First-principles data

According to LDA+U, EuIO<sub>4</sub>Sc<sub>2</sub> in P4/mmm, #123 has an atomic volume of 15.5 Å3/atom. Experimentally, NSc (Fm-3m) has a volume of 10.94 Å³/atom (diffraction). According to r2SCAN, rock salt NSc in Fm-3m, #225 has an atomic volume of 11.4 Å3/atom. At the PET-OMat-S (machine-learned potential) level, BaO<sub>8</sub>TiV<sub>2</sub> in P-3m1, #164 shows an atomic volume of 16.3 Å3/atom. According to PBEsol, Pb<sub>3</sub>SeSn<sub>2</sub>Te<sub>4</sub> in I4mm, #107 (at p = 6 GPa) has an atomic volume of 28.4 Å3/atom. At the AM05 level, Al<sub>3</sub>RuTi<sub>2</sub> in P3m1, #156 shows an atomic volume of 15.6 Å3/atom. At the PET-OMAD-S (machine-learned potential) level, zinc blende MgSe ((111) in-plane biaxial strain of -1.2%) shows an atomic volume of 25.8 Å3/atom. According to SCAN, Hf<sub>3</sub>MgP<sub>4</sub> in Pm-3m, #221 has an atomic volume of 17.8 Å3/atom. Experiment gives Ge (Fd-3m) a volume of 22.63 Å³/atom (298 K, diffraction). At the Tersoff (force field) level, Ge in Pbam, #55 shows an atomic volume of 23.9 Å3/atom. According to r2SCAN, A15 Cr<sub>3</sub>Ge ((111) in-plane biaxial strain of -1.5%) has an atomic volume of 11.5 Å3/atom. According to vdW-DF-C09, MgZn2O3 in P3m1 (at 15 GPa) has an atomic volume of 10.9 Å3/atom. At the PET-OMat-S (machine-learned potential) level, Al<sub>3</sub>GaN<sub>4</sub> in P6<sub>3</sub>mc, #186 shows an atomic volume of 10.9 Å3/atom. According to LAK, Br<sub>6</sub>PoRb<sub>2</sub> in I4/m, #87 has an atomic volume of 36.3 Å3/atom. Measurements on unstrained Pt (Fm-3m) find a volume of 15.08 Å³/atom (diffraction). According to GFN1-xTB (tight binding), Pt (uniaxially strained by +2% along [001]) has an atomic volume of 17.3 Å3/atom. At the PBEsol level, CrMgO<sub>6</sub>Sr<sub>2</sub> in I4/m, #87 shows an atomic volume of 11.4 Å3/atom. At the LDA level, Br<sub>4</sub>Cl<sub>2</sub>TeTl<sub>2</sub> in I4/m, #87 shows an atomic volume of 28.6 Å3/atom. At the OFR2 level, Al<sub>5</sub>AsGaP<sub>5</sub> in Cm, #8 shows an atomic volume of 20.7 Å3/atom.